{"formula": "LiFe3OsO8", "sg": "Cm", "xc": "r2SCAN", "volume [Å³ per atom]": 11.5}
{"formula": "LiFeF4", "sg": "Cm", "xc": "r2SCAN+U", "volume [Å³ per atom]": 16.8}
{"formula": "Ho3Pt4Al4", "sg": "Immm", "xc": "PBE", "volume [Å³ per atom]": 19.1}
{"formula": "NpPd2Si2", "sg": "I4/mmm", "xc": "r2SCAN", "volume [Å³ per atom]": 17.4}
{"formula": "BaCo2O4", "sg": "P21/m", "xc": "r2SCAN+U", "volume [Å³ per atom]": 12.3}
{"formula": "PbCdF6", "sg": "R-3", "xc": "r2SCAN+rVV10", "volume [Å³ per atom]": 14.8}
{"formula": "Cs2CrTiCl6", "sg": "P2/c", "xc": "r2SCAN+U", "volume [Å³ per atom]": 28.9}
{"formula": "thortveitite-type Mn2As2O7", "lab value": "volume = 12.57 Å³/atom (295 K, diffraction)", "xc": "r2SCAN+U+rVV10", "volume [Å³ per atom]": 12.6}
{"formula": "YBS3", "sg": "P2_1/c", "xc": "r2SCAN", "volume [Å³ per atom]": 19.4}
{"formula": "Cs2Tl2IBr3", "sg": "R-3m", "xc": "r2SCAN+rVV10", "volume [Å³ per atom]": 42.7}
{"formula": "BeCO3", "sg": "Ama2", "xc": "HSE06", "volume [Å³ per atom]": 10.4}
{"formula": "Cs2CrP2", "sg": "P-1", "xc": "r2SCAN+rVV10", "volume [Å³ per atom]": 31.9}
{"formula": "LiMnTe2", "sg": "I4_1/amd", "xc": "r2SCAN", "volume [Å³ per atom]": 24.4}
{"formula": "TiNiGe", "sg": "P6_3mc", "case": "no spin", "xc": "r2SCAN", "volume [Å³ per atom]": 14.0}
{"formula": "SrSnCl4", "sg": "Pmc21", "xc": "r2SCAN+rVV10", "volume [Å³ per atom]": 25.4}
{"formula": "MgCrNb2O6", "sg": "R3", "xc": "r2SCAN", "volume [Å³ per atom]": 10.9}
{"formula": "Na3LaZnS4", "sg": "R3m", "xc": "r2SCAN+rVV10", "volume [Å³ per atom]": 22.3}
{"formula": "Cs2Cu2F9", "sg": "P4/mmm", "xc": "r2SCAN", "volume [Å³ per atom]": 20.3}
{"formula": "Ga3Al3O6N2", "sg": "R-3m", "xc": "r2SCAN", "volume [Å³ per atom]": 9.6}
{"formula": "Cs3BO3", "sg": "P6_3/m", "xc": "PBE", "volume [Å³ per atom]": 30.9}
{"formula": "Eu2Pd2Cd", "sg": "Immm", "xc": "r2SCAN", "volume [Å³ per atom]": 23.9}
{"formula": "ordered In0.25Al0.75As", "sg": "Pmn2_1", "xc": "r2SCAN", "volume [Å³ per atom]": 24.1}
{"formula": "PON", "sg": "P3_2", "xc": "r2SCAN", "volume [Å³ per atom]": 11.2}
{"formula": "LiLaRh4B4", "sg": "F222", "xc": "PBE", "volume [Å³ per atom]": 14.5}
{"formula": "Os9Cu", "sg": "P-6m2", "xc": "PBE", "volume [Å³ per atom]": 14.2}
{"formula": "NaReF6", "sg": "Fm-3m", "xc": "r2SCAN", "volume [Å³ per atom]": 18.0}
{"formula": "ordered Sb2Se1.5S1.5", "sg": "Pmc2_1", "xc": "r2SCAN+D4", "volume [Å³ per atom]": 26.1}
{"formula": "Y2O2(CN2)", "sg": "P-3m1", "xc": "r2SCAN", "volume [Å³ per atom]": 13.9}
{"formula": "TiTaMoB7", "sg": "R-3m", "xc": "r2SCAN", "volume [Å³ per atom]": 8.7}
{"formula": "AuAlS2", "sg": "R-3m", "xc": "r2SCAN+rVV10", "volume [Å³ per atom]": 19.1}
{"formula": "Ca9Mn7Tc16O48", "sg": "R3", "xc": "r2SCAN", "volume [Å³ per atom]": 11.4}
{"formula": "Cs2MnF4", "sg": "I4/mmm", "xc": "r2SCAN+U", "volume [Å³ per atom]": 19.8}